First-principles data

PBEsol gives Hf2Nb2CrN5 in I4/mmm (under biaxial strain of +1.2% in the (001) plane) a lattice constant a of 3.144 Å, a lattice constant c of 21.70 Å, a density of 10.29 g/cm³, a mean distance to the nearest neighbour of 2.115 Å, a shortest distance from N to its first shell of neighbours of 2.040 Å and a longest distance from N to its first shell of neighbours of 2.296 Å.

PBEsol predicts that Ca2HfZrO6 in Fm-3m has a volume of 13.7 Å³/atom.

WC gives SrPbNb2O6 in P4/mmm a density of states within about 0.2 eV of the Fermi level of 0.328 states/eV per atom.

PBE predicts that Fe2PtNi2 in Cm has a density of states within about 0.2 eV of the Fermi level of 0.864 states/eV per atom, a spin polarisation near the Fermi level of -61.23 % and a largest spin moment on one atom of 2.751 μB.

In the lab, unstrained Mn3SnC (perovskite, Pm-3m) shows a saturation moment per atom of 0.42 μB (ferromagnetic, per Mn atom). LDA gives Mn3SnC in Pm-3m (+2% biaxial strain in the (001) plane, other dimensions held) a magnetic moment of 0.69 μB/atom.

As measured, unstrained NiAl (Pm-3m) has a volume of 11.96 Å³/atom (diffraction). PBEsol predicts that NiAl in R-3m (under biaxial strain of +4.5% in the (0001) plane) has a volume of 13.0 Å³/atom.

PBE gives TaVCN in P31m a density of states within about 0.4 eV of the Fermi level of 0.608 states/eV per atom.

PBEsol predicts that Ag2In2Bi in Cm has a density of states within about 0.2 eV of the Fermi level of 0.377 states/eV per atom.

HSE06 gives a sheet of Ta3CrSe8 (remark: doubtful) a largest spin moment on one atom of 2.552 μB.

PBE predicts that ordered Ta0.5Nb0.5C in P-6m2 (under biaxial strain of -0.8% in the (0001) plane) has a lowest optical phonon at the zone centre (negative if imaginary) of 203.1 cm⁻¹.

PBE gives LaBrCl2 in Pm (uniaxial strain ε = -1.5% along [100]) a volume of 28.8 Å³/atom.

MACE-MPA-0 (machine-learned potential) predicts that Sr2RuHfO6 in I4/m has a formation energy of -2.73 eV/atom.

PBEsol gives Al5Co2MnPtAu in Pm a density of states within about 0.2 eV of the Fermi level of 0.455 states/eV per atom, a spin polarisation near the Fermi level of -24.91 % and a largest spin moment on one atom of 1.596 μB.

GLLB-SC gives buetschliite (K2CaC2O6) (uniaxial strain ε = +3% along [1-100]) (remark: doubtful) a hole mass (harmonic mean over directions) of 3.132 m_e.

PBE gives Pb2SnTiO6 in I4/m a volume of 13.2 Å³/atom.

PBE+D3(BJ) predicts that Sn5S3Se7 in Cm has a lattice constant a of 22.93 Å, a lattice constant b of 3.785 Å, a lattice constant c of 8.868 Å, a density of 5.593 g/cm³, a mean distance to the nearest neighbour of 2.652 Å and a β of the conventional cell of 106.5 °.